Simulation summary

1. La5Bi4Sb (Immm): TPSS density of states within about 0.2 eV of the Fermi level 0.139 states/eV per atom
2. Ba6W3O14 (P3): r2SCAN formation energy -2.74 eV/atom
3. HfTiRh6In4 (Amm2), (001) biaxial strain, ε = -1%: PET-MAD-S 1.6 (machine-learned potential) (remark: doubtful: it relaxed to a cell whose proportions differ from the given one's by over 8%) energy relative to the unstrained cell 2.670 meV/atom, mean in-plane stress, positive in tension -2.606 GPa
4. NbVB2 (P2_1/m), P21/m site ordering, fraction of unlike pairs = 40%: r2SCAN density of states within about 0.4 eV of the Fermi level 0.283 states/eV per atom, energy relative to the Amm2 order 6.265 meV/atom
5. NaFe2BiO6 (R3), ↑↓↑↓ spin stacking of (0001) planes: HSE06 theoretical band gap 0.80 eV
6. Pt5Cu (P4/mmm): PBEsol density of states within about 0.2 eV of the Fermi level 1.464 states/eV per atom, shear modulus (Hill average) 69.86 GPa, Young's modulus (Hill average) 192.7 GPa, elastic constant C11 398.3 GPa, elastic constant C12 187.0 GPa, elastic constant C13 228.4 GPa
7. NiAs-type scandium monotelluride: LDA density of states within about 0.2 eV of the Fermi level 0.791 states/eV per atom
8. CrFeIr2 (Pmmm), (001) in-plane biaxial strain of +3%, no out-of-plane cell relaxation: PBEsol (remark: doubtful) mean distance to the nearest neighbour 2.653 Å, shortest distance from Cr to its first shell of neighbours 2.656 Å, longest distance from Cr to its first shell of neighbours 2.729 Å
9. SnSi4O9 (C2), pressurized to 3 GPa: HSE06 theoretical band gap 4.46 eV
10. InGaAlTe3 (Cm), +0.8% biaxial strain in the (001) plane: r²SCAN+D3(BJ) volume 33.0 Å³/atom
11. Sn2PSe2 (R-3m), [11-20] axis strained by +1.6%, remaining dimensions unchanged: vdW-DF-cx density of states within about 0.2 eV of the Fermi level 0.229 states/eV per atom
12. NiAu8 (I4/mmm): r2SCAN volume 16.8 Å³/atom
13. cubic LaAlO3 (Pm-3m): PBEsol+D3 median energy of the optical transitions 8.757 eV
14. GaAl5P4N2 (Cm): rSCAN hole mass (harmonic mean over directions) 0.631 m_e
15. Zr8Co2N (C2/m): MS1 (remark: doubtful: the average over energy may be far from the value at the Fermi level itself, and can even change the other way) density of states within about 0.4 eV of the Fermi level 0.917 states/eV per atom
16. Zn4HgSeTe4 (I4mm): PBEsol formation energy -0.18 eV/atom
17. BaSrCr4O8 (P-31m): LDA density of states within about 0.4 eV of the Fermi level 0.493 states/eV per atom, spin polarisation near the Fermi level 76.25 %, largest spin moment on one atom 2.694 μB
18. FePtNi2 (P4/mmm): EAM (force field) (remark: without LO-TO splitting) highest zone-center phonon frequency 281 cm-1
19. Mg2SnSiN4 (I-4), +2% uniaxial strain along [001]: PBEsol lattice constant a 4.674 Å, lattice constant c 8.974 Å, density 4.259 g/cm³, mean distance to the nearest neighbour 1.887 Å, shortest distance from Mg to its first shell of neighbours 2.076 Å, longest distance from Mg to its first shell of neighbours 2.112 Å
20. PtSnMoSe6 (P3m1): r²SCAN+rVV10 volume 23.0 Å³/atom
21. Sb2Se2Te (R-3m), -2% uniaxial strain along [11-20]: DD-RSH-CAM+SOC theoretical band gap 0.50 eV
22. CdZn3Te4 (I-42m): PBEsol bulk modulus 48 GPa
23. C13H16Ru (P-1): r²SCAN+D3(BJ) lattice constant a 7.598 Å, lattice constant b 8.209 Å, lattice constant c 8.438 Å, density 1.824 g/cm³, mean distance to the nearest neighbour 1.132 Å, shortest distance from Ru to its first shell of neighbours 2.126 Å; vs experiment: a = 7.669, b = 8.274, c = 8.549 Å (single crystal, 100 K, single-crystal X-ray diffraction, on the paper's own axes)
24. Fe4Ga (I4/m): N12 (remark: doubtful: it includes the strain energy of another functional's geometry) formation energy -0.10 eV/atom
25. LaSeO (Cmce): MACE-MPA-0 (machine-learned potential) bulk modulus 87 GPa
26. Hg2Zn5Se7 (I-4m2): Stillinger-Weber (force field) shear modulus (Hill average) 24.42 GPa, Young's modulus (Hill average) 64.57 GPa, elastic constant C11 101.1 GPa, elastic constant C12 37.34 GPa, elastic constant C13 45.69 GPa, elastic constant C33 84.91 GPa
27. In5Ga2AsSb6 (R3m): PET-OMat-S (machine-learned potential) shear modulus (Hill average) 19.32 GPa, Young's modulus (Hill average) 49.60 GPa, elastic constant C11 67.22 GPa, elastic constant C12 26.15 GPa, elastic constant C13 19.52 GPa, elastic constant C33 79.82 GPa
28. V3Re4 (R-3): OFR2 (remark: doubtful: it includes the strain energy of another functional's geometry) formation energy -0.33 eV/atom
29. In8AlGaP6Sb4 (C2): PET-OMAD-S (machine-learned potential) volume 27.7 Å³/atom
30. Zr2CoNiBi2 (P-4m2): MACE-MPA-0 (machine-learned potential) bulk modulus 132 GPa
31. AgAlS2 (silver thioaluminate) (P3m1), +1.5% [1-100]/[0001] shear strain: PBEsol theoretical band gap 1.77 eV; vs experiment: unstrained AgAlS2 (I-42d): band gap 3.13 eV (single crystal, room-temperature gap)
32. Sc2Cu2GeSiSb2 (P-4m2): PBEsol volume 17.7 Å³/atom